Simulation summary

CO2 (Pa-3) | DFT-LDA | V/N 12.2 Å3/atom; vs experiment: volume = 14.82 Å³/atom (150 K, diffraction)
Fr<sub>2</sub>PdF<sub>6</sub> (francium palladium fluoride) (Fm-3m, #225) | SCAN+rVV10 | V/N 20.5 Å3/atom